Computed values

At the PBE level, Al$_{6}$BGaN$_{8}$ (Cm) shows a V/N of 10 Å³/atom. When PdSi (Pnma) is measured, the volume is 14.65 Å³/atom (diffraction). According to PBE, orthorhombic palladium monosilicide has a V/N of 15 Å³/atom. In experiments on MgSiO3 (Pbca), the volume is 10.41 Å³/atom (diffraction). At the r2SCAN+D3(BJ)-ATM level, MgSiO3 (Ibam) shows a V/N of 14 Å³/atom. At the PBEsol level, TiVGe4 (F222) shows a V/N of 15 Å³/atom. According to PBEsol, ordered Sn$_{0.75}$Si$_{0.25}$ (P$\bar{4}$m2) has a V/N of 31 Å³/atom. At the SevenNet-0 (machine-learned potential) level, AgAl$_{5}$AuCu$_{3}$ (Cm) shows a V/N of 15 Å³/atom. At the PET-OMAD-S (machine-learned potential) level, ordered In$_{0.4}$Ga$_{0.4}$Al$_{0.2}$P (Cm) shows a V/N of 22 Å³/atom. At the PBE level, ordered CaTe$_{0.5}$Se$_{0.5}$ (P4/mmm) shows a V/N of 30 Å³/atom.